Computed values

Compound  Symmetry  Case  Method  Remark  Result  measured
Nb5Ni  Cmmm  under 15 GPa  PET-MAD-S 1.6 (machine-learned potential)  -  mean atomic volume 15.4 A^3/atom  Nb5Ni (Fd-3m) at ambient pressure: volume 16.44 Å³/atom (diffraction)
Sc6Tl2InS3  C2/m  -  r²SCAN  -  theoretical density 5.869 g/cm^3; nearest-neighbor distance averaged over all atoms 2.678 Å; unit cell dimension a 6.222 Å; lattice constant b 10.78 Å; lattice constant c 7.785 Å; β (conventional cell) 105.4 deg  -
Ga2AsBi  I-42d  -  LDA  -  formation enthalpy -0.12 eV atom⁻¹  -
zinc aluminum telluride (ZnAl2Te4)  P-42m  -  PET-OMat-S (machine-learned potential)  -  mean atomic volume 31.5 A^3/atom  -
Ta3MoN2  P3m1  -  WC  -  computed electronic band gap 0.00 eV  -
ZnTlAlSe3Te  P1  -  WC  -  computed electronic band gap 0.55 eV  -
Ba4Tl3InBi4  Cm  -  PBEsol  doubtful  ε_∞ (isotropic average) 16.77; zero-frequency electronic refractive index (directional average) 4.095  -
Mo4Cu  I4/m  -  EAM (force field)  -  softest optical mode frequency at q = 0 (negative if unstable) 153.6 cm⁻¹  -
Cs2TiBr5I  I4mm  (110) in-plane biaxial strain of +1%  LDA  -  mean atomic volume 32.5 A^3/atom  -
CoPt5Cu6  P-62m  -  HSE06  -  electronic density of states near the Fermi level (within about 0.4 eV) 0.319 states/eV per atom; spin polarisation in the vicinity of the Fermi level -9.92 %; maximum local spin moment 2.353 μ_B  -
Al5P2As2Bi  R3m  (0001) in-plane biaxial strain of -1%  r²SCAN  -  mean atomic volume 23.1 A^3/atom  -
NaZnAs  P63mc  -  PBEsol  -  mean atomic volume 18.8 A^3/atom  -
ordered MgSe0.5Te0.5  I-42d  -  PBEsol  -  mean atomic volume 29.5 A^3/atom  -
In4AuSb5  I-4  -  PET-MAD-S 1.6 (machine-learned potential)  -  arithmetic mean of the Voigt and Reuss shear moduli 12.91 GPa; isotropic Young's modulus in the Voigt–Reuss–Hill (VRH) scheme 35.53 GPa; c11 60.91 GPa; c12 39.63 GPa; c13 42.67 GPa; c33 56.97 GPa  -
Y3PdZn2  P-3m1  -  r²SCAN  -  electron-phonon resistivity at 300 K 35.1 μΩ·cm  -
zirconium disulfide (ZrS2)  R-3m  (0001) in-plane biaxial strain of +1%  HSE06+D3(BJ)  -  mean atomic volume 21.9 A^3/atom  -